Calculated properties

According to LAK, SnGe6C [Pm] has a calculated E_gap of 0.0 eV. At the GGA-PBE level, wurtzite BP shows a calculated E_gap of 0.9 eV. In experiments on BP (F-43m), the band gap is 2.0 eV (298 K). According to HSEsol, baddeleyite (ZrO₂) has a calculated E_gap of 5.2 eV. As measured, it has a band gap of 5.5 eV. At the r²SCAN level, barium strontium hafnium oxide (BaSrHf₂O₆) [P4/mmm, no. 123] shows a calculated E_gap of 4.2 eV. At the PW91 level, LiSbF₄ [R3̄m, no. 166] shows a calculated E_gap of 3.6 eV. At the HSE06@PBE level, ZnSnO3 [R32] (-3.6% biaxial strain in the (0001) plane) shows a calculated E_gap of 2.9 eV. In the lab, ZnSnO3 (phase not stated) shows a band gap of 3.5 eV (1e+20 carriers per cm³). At the GGA-PBE level, titanium niobium nitride (Ti₅Nb₂N₇) [C2/m, no. 12] (C2/m-type order, 48% pairs of dissimilar atoms) shows a calculated E_gap of 0.0 eV. According to GGA-PBE, Li2Mg3As2Te [P4/mmm] has a calculated E_gap of 0.0 eV. According to GGA-PBE, ZrNb2CN2 [I4/mmm] has a calculated E_gap of 0.0 eV. At the DFT-LDA level, Cd₂YCP [P4mm, no. 99] (fixed Mg₂YCP cell) shows a calculated E_gap of 0.0 eV. At the GFN1-xTB (tight binding) level, ordered MoS₀.₅Se₁.₅ [P3̄m1, no. 164] (P3̄m1-type order, 20% pairs of dissimilar atoms) (remark: doubtful: it relaxed to a cell whose proportions differ from the given one's by over 8%) shows a calculated E_gap of 0.3 eV. At the PBE0 level, barium strontium titanium oxide (BaSrTi₂O₆) [Pm, no. 6] shows a calculated E_gap of 4.4 eV. Experiment gives BaSrTi2O6 (alloy, Pm-3m) a band gap of 3.46 eV (film, optical absorption edge).